Calculated properties

Measurements on ZrSiTe (P4/nmm) find a density of 6.309 g/cm³ (tetragonal, X-ray density from lattice parameters) and a = 3.697 Å (tetragonal). Within PBEsol, zirconium silicon telluride (space group P4/nmm) is found to have a crystal density of 6.557 g/cm^3, a ⟨d$_{NN}$⟩ of 2.770 angstrom, a length of lattice vector a of 3.694 angstrom, a lattice constant c of 9.164 angstrom and a mean Te-site bond distance (CN = 9) of 3.289 angstrom.
Within PBE, BaZrTe3 (space group P63/mmc) is found to have a crystal density of 5.820 g/cm^3, a ⟨d$_{NN}$⟩ of 3.102 angstrom, a length of lattice vector a of 7.791 angstrom, a lattice constant c of 6.637 angstrom and a mean Te-site bond distance (CN = 2) of 2.904 angstrom.
HfO$_5$W (space group Pm) (biaxially strained by +2% in the (100) plane) was studied in PBE, where its calculated band gap equals 0.2 eV.
AlIn$_5$P$_6$ (space group P-4m2) was studied in GW (G0W0 from PBEsol), where its calculated band gap equals 1.5 eV.
Within PBE, Nb$_2$Pd$_3$S$_8$ (space group Pbam) (biaxially strained by -1.5% in the (001) plane) is found to have a calculated smallest direct gap of 0.839 eV.
Co$_5$Ir (space group Amm2) was studied in vdW-DF, where its DOS near E$_F$ (about ±0.2 eV) equals 1.100 states/eV per atom, its spin polarization near the Fermi level equals -26.73 % and its max. atomic spin moment m$_s$ equals 1.724 μB.
ZrTiO4 (space group I-4m2) (-0.5% uniaxial strain along [110]) was studied in rigid-ion Morse (force field), where its lowest zone-center optical phonon frequency (negative if imaginary) equals 209.6 cm⁻¹.
Within PBEsol, Cd$_2$PbS$_3$ (space group Cc) is found to have a smallest first-neighbour distance of cadmium of 2.523 angstrom and a longest Cd bond length in the first coordination shell of 2.543 angstrom.
AlGa$_6$InN$_8$ (space group Cm) ([100] axis strained uniaxially by +1.5%) was studied in GFN1-xTB (tight binding), where its cell volume per atom equals 13 Å³/atom.
Measurements on Si (Ia-3) find a volume of 18.26 Å³/atom (diffraction). BC8 silicon was studied in SCC-DFTB (tight binding), where its cell volume per atom equals 19 Å³/atom.
Within PBEsol, Pt4TiSi3 (space group Pm) is found to have a mean Ti-site bond distance (CN = 8) of 2.708 angstrom.
I$_6$Na$_3$Sc (space group Fm-3m) (under 1.5 GPa pressure) was studied in PBEsol, where its cell volume per atom equals 37 Å³/atom.
Within r2SCAN, tetragonal PdO (space group P42/mmc) is found to have a K$_0$ of 181 GPa.
N$_2$TiZr (space group P4/mmm) was studied in optB88-vdW, where its elastic-constant Debye temperature T$_D$ equals 754.5 K.
Within r2SCAN+SOC, a sheet of Ta4WS10 is found to have a DOS near E$_F$ (about ±0.2 eV) of 0.456 states/eV per atom.
Within PBEsol+SOC, a free-standing 2D crystal of S$_2$TaTe$_2$Ti is found to have a DOS near E$_F$ (about ±0.2 eV) of 0.610 states/eV per atom.
Within LDA (VWN), C15 Cr$_2$Nb (biaxially strained by +1% in the (111) plane) is found to have a DOS near E$_F$ (about ±0.2 eV) of 1.135 states/eV per atom.
Within PBE+D3, Ba3N (space group P63/mcm) (+0.5% uniaxial strain along [0001]) is found to have a DOS near E$_F$ (about ±0.2 eV) of 0.715 states/eV per atom, an E$_{strained}$ − E$_{unstrained}$ of 0.213 meV/atom and a uniaxial stress σ (positive in tension) of 0.257 GPa.
Within PBE, C$_5$Hf$_2$Ta$_3$ (space group C2/m) ([010] axis strained uniaxially by -1%) is found to have a DOS near E$_F$ (about ±0.2 eV) of 0.269 states/eV per atom and a uniaxial stress σ (positive in tension) of -6.513 GPa.
C$_3$Pb$_3$Si$_2$ (space group P3m1) was studied in PBEsol, where its DOS near E$_F$ (about ±0.2 eV) equals 0.319 states/eV per atom.
Within PBEsol, HfLi$_2$PbSe$_4$ (space group Pmm2) (under 2 GPa pressure) (remark: doubtful: the gap is so narrow that the bands may be inverted) is found to have an effective mass of electrons of 0.41 m_0.
Within PBE+U, Li4Mn3In3O12 (space group F222) is found to have a cell volume per atom of 11 Å³/atom.
Within PBE, MgO$_3$Zn$_2$ (space group P3m1) (P3m1-ordered, unlike-pair fraction 33%) is found to have a cell volume per atom of 12 Å³/atom.
Within PBE, a free-standing 2D crystal of HfS$_4$Sn is found to have a valence band maximum below the vacuum level of 6.6 eV.